| crystal | space group | system | experimental value | functional | remark | result |
|---|---|---|---|---|---|---|
| InSc2Y2N5 | R3m | - | - | GGA-PBEsol | - | formation energy -1.5 eV/atom |
| L12 Cu3Pt | - | at 5 GPa | - | GGA-PBE | doubtful | density of states N(E) averaged over approximately E_F ± 0.2 eV 0.448 states/eV per atom; mean magnitude of the group velocity on the Fermi surface 5.284 10⁵ m/s |
| GeSi3 | P3m1 | - | - | GGA-PBEsol | doubtful: the gap is so narrow that the bands may be inverted | orientationally averaged effective hole mass (harmonic average) 0.204 m_0 |
| SiGe | Cm | -0.8% biaxial strain in the (010) plane | - | GGA-PBE | - | volume 22 Å3/atom |
| SnHfO4 | P-4m2 | - | - | PET-OMAD-S (machine-learned potential) | without LO-TO splitting | ω_max(Γ) 678 1/cm |
| IrPtCoRu | P4mm | on the lattice of RuCoPtNi | - | GGA-PBE | - | density of states N(E) averaged over approximately E_F ± 0.2 eV 1.081 states/eV per atom; mean magnitude of the group velocity on the Fermi surface 3.903 10⁵ m/s; spin polarization around the Fermi energy -17.86 %; largest on-site spin moment 1.092 Bohr magnetons |
| SnGeO4 | Pmn21 | +0.5% uniaxial strain along [100] | - | GGA-PBE | - | lattice constant a 3.098 Å; lattice constant b 9.314 Å; unit-cell parameter c 4.622 Å; calculated density 6.358 g/cm^3; mean nearest-neighbor separation 1.963 Å; minimum distance from Sn to its nearest neighbors 2.041 Å |
| Pb2CGe | R3m | - | - | PET-MAD-S 1.6 (machine-learned potential) | - | bulk elastic modulus 55 GPa |
| Al6N5P | Cm | on the lattice of Ga6N5P | - | HSE | - | calculated band gap E_g 1.3 eV |
| VGe3 | Pm-3n | +2.4% uniaxial strain along [111] | - | MACE-MPA-0 (machine-learned potential) | - | volume 16 Å3/atom |
| NbP | I41md | -3% biaxial strain in the (001) plane | unstrained NbP (I41md): highest zone-centre phonon = 391 cm⁻¹ (single crystal, Raman at room temperature) | GGA-PBE | without LO-TO splitting | ω_max(Γ) 395 1/cm |
| Ge2BiSbTe5 | P1 | P1 order with 44% unlike pairs | - | PET-OMat-S (machine-learned potential) | - | volume 33 Å3/atom |
| Ir3Zr2Li3B | R3m | -1.5% uniaxial strain along [0001] | - | revPBE | - | calculated band gap E_g 0.0 eV |
| In4P3As | Cm | - | - | GFN1-xTB (tight binding) | - | Debye characteristic temperature from elastic data 239.7 K |
| Ca2NBr | R-3m | +2.25% biaxial strain in the (0001) plane, other dimensions held | - | DFT-LDA | - | E_strain 10.17 meV atom⁻¹; ⟨σ_∥⟩ (tension positive) 3.586 GPa |
| Heusler MnCo2Ge | - | - | saturation moment per atom = 1.245 μB (5 K, SQUID magnetometry) | GGA-PBE | - | magnetic moment 1.3 μB per atom |
| MnSb4 | C2/m | - | - | GGA-PBEsol | - | mean distance d_avg of the 4 nearest atoms from the Sb site 2.792 Å |
| Zn2CdMgO4 | Amm2 | -0.75% uniaxial strain along [010] | - | GGA-PBE | - | lattice constant a 3.365 Å; lattice constant b 7.934 Å; unit-cell parameter c 8.380 Å; calculated density 4.921 g/cm^3; mean nearest-neighbor separation 2.014 Å; minimum distance from Cd to its nearest neighbors 2.147 Å |
| Ge3Si11 | R3m | -0.5% uniaxial strain along [0001] | - | GGA-PBEsol | - | lattice constant a 3.879 Å; unit-cell parameter c 66.04 Å; calculated density 3.050 g/cm^3; mean nearest-neighbor separation 2.356 Å; minimum distance from Ge to its nearest neighbors 2.379 Å; distance from Ge to its farthest first-shell neighbor 2.438 Å |
| PbSi3C2Ge2 | P3m1 | - | - | GGA-PBEsol | - | density of states N(E) averaged over approximately E_F ± 0.2 eV 0.190 states/eV per atom |
| Co2NF | R3m | - | - | r²SCAN | - | mean magnitude of the group velocity on the Fermi surface 2.863 10⁵ m/s; largest on-site spin moment 2.034 Bohr magnetons |
| cubic ZrO2 | - | at 1.5 GPa | - | PET-OMat-S (machine-learned potential) | - | lowest q = 0 optical phonon frequency ν_opt (minus sign if imaginary) 231.6 1/cm |
| SnC | P63mc | - | - | r²SCAN | - | orientationally averaged effective hole mass (harmonic average) 0.214 m_0 |
| BaS2 | C2/c | +3% biaxial strain in the (001) plane, other dimensions held | - | WC | - | E_strain 13.39 meV atom⁻¹; ⟨σ_∥⟩ (tension positive) 2.340 GPa |
| AlGa5P3As3 | Pmm2 | +2% uniaxial strain along [001], other dimensions held | - | GGA-PBE | - | electron effective mass m* 0.08 m_0 |
| Ru2GeSi | Pmn21 | - | - | GGA-PBEsol | - | volume 14 Å3/atom |
| TiO2 | P3221 | +1.6% biaxial strain in the (0001) plane | unstrained TiO2 (P42/mnm): volume = 10.41 Å³/atom (diffraction) | GFN1-xTB (tight binding) | - | volume 17 Å3/atom |
| Mg2SSe | Ima2 | - | - | GGA-PBE | - | formation energy -1.3 eV/atom |
| AlLu2As3 | P-6m2 | - | - | GGA-PBEsol | - | density of states N(E) averaged over approximately E_F ± 0.2 eV 0.182 states/eV per atom |
| GaScN2 | R-3m | - | - | GGA-PBE | - | low-frequency dielectric constant 53 |
| Sc3BiO6 | R3 | - | - | BLYP | - | volume 13 Å3/atom |
| Ni2CoRuSi8 | P4mm | -4.5% biaxial strain in the (100) plane | - | r²SCAN | - | density of states N(E) averaged over approximately E_F ± 0.4 eV 0.271 states/eV per atom |